GaIn2BP4 (Pm), [010]–[001] shear strain: +4.5% | HSE06@PBE | calculated direct band gap 0.794 eV
Ag2CO3 (P21/m), +1.2% shear strain between [100] and [010] | PBE | calculated band gap 0.5 eV; vs expt.: unstrained Ag2CO3 (monoclinic, P21/m): band gap = 2.5 eV
YScGa2N4 (yttrium scandium gallium nitride) (Cm) | PBE (remark: without LO-TO splitting) | highest optical phonon frequency at Γ 611 1/cm
Ru-Co-Ni compound RuCo2Ni (P-6m2) | PBEsol | enthalpy of formation 0.1 eV atom⁻¹
Ag-Cu-Ni-Sn compound AgCu3Ni2Sn2 (Pm) | PBEsol | V/N 14 Å³/atom
cubic ZnSe | PBEsol | V/N 23 Å³/atom; vs expt.: volume = 22.76 Å³/atom (diffraction)
YLaSb2Te2 (P4mm) | MACE-MPA-0 (machine-learned potential) (remark: without LO-TO splitting) | highest optical phonon frequency at Γ 131 1/cm
MoWTe4 (molybdenum tungsten telluride), two-dimensional crystal, biaxially strained in plane by -1.5% | Stillinger-Weber (force field) | lowest q = 0 optical phonon frequency ν_opt (minus sign if imaginary) 88.05 1/cm
In2GaAl3N6 (indium gallium aluminum nitride) (P3m1), P = 10 GPa | PBE (remark: without LO-TO splitting) | highest optical phonon frequency at Γ 839 1/cm
TaMoS4 (P-6m2), +2.4% biaxial strain in the (0001) plane | PBE+D3(BJ) | density of electronic states g(E) within roughly 0.2 eV on either side of the Fermi level 0.406 states/eV per atom | ΔE vs. the undeformed cell 16.22 meV per atom | mean in-plane stress σ_∥ (positive = tensile) 6.018 GPa
Zn2SSe (P3m1), under biaxial strain of -4.5% in the (0001) plane, other dimensions fixed | Stillinger-Weber (force field) | ΔE vs. the undeformed cell 66.66 meV per atom | mean in-plane stress σ_∥ (positive = tensile) -14.24 GPa
MgZn5O6 (magnesium zinc oxide) (R3) | PBE | calculated direct band gap 1.287 eV
Sn2SSe (R-3m), R-3m ordered phase, 25% dissimilar pairs | PBEsol | enthalpy of formation -0.5 eV atom⁻¹
WCrB8 (tungsten chromium boride) (C2/m), biaxial ε_∥ = +3.6%, (001) plane | PBE | V/N 9 Å³/atom
Bi2Se2Te, sheet | PBEsol | average nearest-neighbor distance ⟨d_NN⟩ 2.926 Å | height difference Δz between the highest and lowest atoms 7.245 Å | unit-cell edge length a 4.194 Å | mean Bi-site bond distance (CN = 6) 3.033 Å
GaAl2As3 (gallium aluminum arsenide) (P3m1) | r2SCAN | unit-cell edge length a 4.013 Å | cell length c 9.825 Å | ρ_calc 4.222 g cm⁻³ | average nearest-neighbor distance ⟨d_NN⟩ 2.456 Å | smallest first-neighbour distance of arsenic 2.455 Å | d_max from As to its first coordination shell 2.462 Å
gray selenium (Se) | PBE+D4+SOC | energy difference ΔE with respect to the P3121 phase 0.00 meV per atom
KLiTe (potassium lithium telluride) (P4/nmm), under biaxial strain of +3% in the (001) plane, other dimensions fixed | PBEsol (remark: doubtful) | reciprocal of the direction-averaged inverse hole effective mass 0.628 m0
MnVO3 (manganese vanadium oxide) (R-3), P = 6 GPa | HSEsol | net magnetization 0.8 Bohr magnetons per atom
SrAl2ZrO6 (strontium aluminum zirconium oxide) (I-42m), P = 5 GPa | LDA | calculated band gap 2.8 eV
BaSr2Ge3O9 (P4/mmm) | PBEsol | density of electronic states g(E) within roughly 0.4 eV on either side of the Fermi level 0.162 states/eV per atom
RbMnGaF6 (rubidium manganese gallium fluoride) (Imma) | PBE+U | maximum atom-resolved spin moment 4.670 μ_B
CaCNBi (R3m) | vdW-DF-cx (remark: doubtful: the gap is so narrow that the bands may be crossed or inverted) | calculated direct band gap 0.517 eV
Sn3Ge3Si2 (P3m1) | PET-OMAD-S (machine-learned potential) | polycrystalline shear modulus in the Voigt-Reuss-Hill approximation 27.34 GPa | Young's modulus (Voigt–Reuss–Hill average) 70.58 GPa | elastic constant C11 95.03 GPa | elastic constant C12 39.80 GPa | elastic constant C13 31.57 GPa | elastic constant C33 110.5 GPa